Simulation summary

| Compound | Symmetry | Theory | Remark | Result | experiment |
|---|---|---|---|---|---|
| CrMn | P4/nmm | DFT (r2SCAN) | - | magnetic moment 0.0 μB per atom | - |
| Cr$_{3}$O(SeO$_{3}$)$_{2}$F$_{5}$ | P1, No. 1 | r2SCAN+rVV10 | - | density 4.05 g/cm³; energy above competing phases 91 meV/atom; cohesive energy 4.35 eV/atom | - |
| CsScI3 | P63/mmc | r2SCAN+rVV10 | - | density 4.66 g/cm³; energy above competing phases -13 meV/atom | - |
| Ce2Co3Ge5 | Ibam | DFT (r2SCAN) | - | density 8.16 g/cm³; energy above competing phases 2 meV/atom; cohesive energy 4.69 eV/atom; states at Fermi level 0.65 per eV per atom | - |
| MnGeO$_{3}$ | Pm$\bar{3}$m, No. 221 | DFT (r2SCAN) | - | formation energy -1.5 eV per atom | - |
| Ti$_{3}$NH$_{4}$ | R$\bar{3}$m, No. 166 | DFT (r2SCAN) | - | magnetic moment 0.0 μB per atom | - |
| SeBr$_{4}$ | I$\bar{4}$3m, No. 217 | r2SCAN+D4 | - | magnetic moment 0.0 μB per atom | - |
| vacancy-ordered double perovskite Rb$_{2}$PtBr$_{6}$ | - | DFT (r2SCAN) | - | magnetic moment 0.0 μB per atom | - |
| LaNdFe$_{2}$O$_{6}$ | Pmc2$_{1}$, No. 26 | r2SCAN+U | 4f moments left out | largest atomic moment 3.92 μB; magnetisation 0.00 T; lead of parallel spins over the best other order -233 meV per magnetic atom | - |
| Li2Mn3Te4 | I-42m | r2SCAN+rVV10 | - | cohesive energy 3.32 eV/atom | - |
| SrNi$_{12}$B$_{6}$ | R$\bar{3}$m, No. 166 | DFT (r2SCAN) | - | volume 10 Å³ per atom | volume = 10.42 Å³/atom (diffraction) |
| LiCaSb | F-43m | DFT (r2SCAN) | - | magnetic moment 0.0 μB per atom | - |